Within WC, Br2Cs4FH (No. 65) is found to have a formation energy of -1.83 eV per atom.
Within PBEsol, Al$_{5}$Cu$_{3}$AuAg (Cm) is found to have a density of states within about 0.2 eV of the Fermi level of 0.225 states/eV per atom.
FeYO$_{3}$ (Pm$\bar{3}$m) was studied in PBEsol, where its volume equals 10.3 Å³ per atom. Measurements on FeYO3 (Pnma) find a volume of 11.19 Å³/atom (diffraction).
Within LDA, Pb$_{2}$MgS$_{2}$Se (P3m1) is found to have a mean electron effective mass of 0.49 electron masses.
Within PBE+U, NiPt$_{2}$Eu$_{2}$C$_{6}$ (Cmmm) is found to have a largest spin moment on one atom of 6.660 μB.
Within PBE, Ag (Fm$\bar{3}$m) (uniaxial [110] strain of +1.2%) is found to have an energy relative to the unstrained cell of 0.533 meV/atom and a uniaxial stress, positive in tension of 0.906 GPa.
ZnMgO$_{2}$ (P3m1) (biaxial ε$_{∥}$ = -3.6%, (0001) plane) was studied in PBEsol, where its hole mass (harmonic mean over directions) equals 0.810 m_e, its energy relative to the unstrained cell equals 25.73 meV/atom and its mean in-plane stress, positive in tension equals -9.663 GPa.
Within PBE, Ru$_{4}$GeSi$_{3}$ (R3) (biaxial ε$_{∥}$ = +3%, (11$\bar{2}$0) plane) is found to have a lattice constant c of 8.598 Å, a density of 8.225 g/cm³, a mean distance to the nearest neighbour of 2.412 Å, a shortest distance from Ge to its first shell of neighbours of 2.482 Å, a longest distance from Ge to its first shell of neighbours of 3.080 Å and a strain normal to the (11-20) plane of -1.990 %.
Within PBEsol, hexagonal NiMg$_{2}$ ((10$\bar{1}$0) biaxial strain, ε$_{∥}$ = +1.5%, ε$_{⊥}$ = 0) is found to have a density of states within about 0.4 eV of the Fermi level of 0.513 states/eV per atom, an energy relative to the unstrained cell of 3.767 meV/atom and a mean in-plane stress, positive in tension of 2.386 GPa.
BiZnCu$_{6}$ (Pmm2) (biaxial ε$_{∥}$ = -2%, (010) plane) was studied in PBE, where its theoretical band gap equals 0.00 eV.
Within r2SCAN, Al$_{3}$Cr (Pm$\bar{3}$m) is found to have a density of states within about 0.2 eV of the Fermi level of 0.304 states/eV per atom, a mean Fermi velocity of 6.880 10⁵ m/s, a spin polarisation near the Fermi level of -1.18 % and a largest spin moment on one atom of 3.064 μB.
A15 GaMo$_{3}$ ((001) biaxial strain, ε$_{∥}$ = +2.25%, ε$_{⊥}$ = 0) was studied in PBE, where its mean distance to the nearest neighbour equals 2.583 Å, its shortest distance from Ga to its first shell of neighbours equals 2.789 Å and its longest distance from Ga to its first shell of neighbours equals 2.835 Å.
ilmenite-type MnCoO$_{3}$ (biaxial ε$_{∥}$ = +0.8%, (0001) plane) was studied in PBEsol (remark: not the ground state), where its strain normal to the (0001) plane equals -0.796 %.
Within PBE, HfMo2N3 (P63/mmc) (+3% biaxial strain in the (11-20) plane, other dimensions held) is found to have a density of states within about 0.4 eV of the Fermi level of 0.374 states/eV per atom.
AgCsF$_{3}$ (I4/mcm) was studied in rSCAN, where its density of states within about 0.2 eV of the Fermi level equals 0.215 states/eV per atom.
CaSr$_{3}$Si$_{8}$ (R32) was studied in r2SCAN, where its formation energy equals -0.41 eV per atom.